Compound  Space group  System  experiment  Theory  Volume [Å³ per atom]
MnFe2Ni5  C222  -  -  MACE-MPA-0 (machine-learned potential)  11.5
C1 N1 Ti2  P4/mmm  +1% biaxial strain in the (100) plane  -  PET-OMat-S (machine-learned potential)  10.0
C2 Gd3 Ni1 Pt6  P6₃/mmc  -  -  PBE+U  16.3
Ni4 Ti1 W1  C2/m  -  -  MACE-MPA-0 (machine-learned potential)  12.5
MoPBr  P-6m2  at 6 GPa  -  optB88-vdW  17.7
TiWO5  I4mm  -  -  r²SCAN  17.4
silver antimony selenide  P3m1  -  -  PET-OMAD-S (machine-learned potential)  29.0
C3 N1 Zr4  Pm3̄m  -  -  PET-MAD-S 1.6 (machine-learned potential)  12.9
Ti4CrFe2Ni  R3m  -  -  GGA-PBE  13.3
Nb1 O3 Pb1  Pm3̄m  -  -  r²SCAN  13.4
cubic aluminum arsenide  -  -  volume 22.67 Å³/atom (diffraction)  PBEsol+D3  22.6
nickel(II) telluride  P6₃/mmc  -  -  PET-OMat-S (machine-learned potential)  18.6
Ca2 Hf1 O6 Zr1  P4/mmm  -  -  GGA-PBE  14.0
La1 O6 Rb1 Zr2  P4/mmm  -  -  GGA-PBE  14.5
C2 Ge1 Si2 Sn1  Imm2  +1.5% biaxial strain in the (010) plane  -  GGA-PBEsol  15.0
Mo2 S3 Se1  P3̄m1  -  -  PBE+D3(BJ)  17.9
Mo1 Si8 V1 W2  P2/m  -1% biaxial strain in the (010) plane  -  GGA-PBE  13.3
In2 N5 Sc2 Y1  R3m  R3m order with 12% unlike pairs  -  PET-OMat-S (machine-learned potential)  12.8
Ga1 In1 N2  P3m1  +0.75% biaxial strain in the (0001) plane  -  LDA  13.2
TaMo3Se8  Imm2  -1% biaxial strain in the (010) plane  -  GFN1-xTB (tight binding)  19.2
Mg3 Pb5 S7 Se1  R3m  -  -  r²SCAN  23.5
FeSi-type cobalt monosilicide  -  -  -  PET-MAD-S 1.6 (machine-learned potential)  10.5
Ga1 In1 O6 Y2  P6̄m2  at 1.5 GPa  -  revPBE  13.7
Mo1 O9 W2  Cmmm  +2% biaxial strain in the (010) plane  -  PET-OMat-S (machine-learned potential)  16.0
NiIn4AuSn4  C2  -  -  GGA-PBEsol  23.0
Nb1 Si6 Ti1 V1  P2  -  -  r²SCAN  13.7
h-BN  P63/mmc  +2.4% biaxial strain in the (0001) plane  unstrained BN (P63/mmc): volume 9.04 Å³/atom (diffraction)  r2SCAN+rVV10  9.3
As2 Ni6 P1  P6̄  -  -  GGA-PBEsol  11.7
fcc indium  -  -  In (I4/mmm): volume 26.14 Å³/atom (diffraction)  LDA  24.4
tungsten disulfide  P6₃/mmc  +1.2% biaxial strain in the (0001) plane  unstrained WS2 (P63/mmc): volume 17.68 Å³/atom (diffraction)  optB88-vdW  18.8
Al2 Cu1 Ru1  P4/mmm  -  -  r²SCAN  13.1
H1 I2 Mg1 Na1  P2/m  -  -  GGA-PBEsol  25.6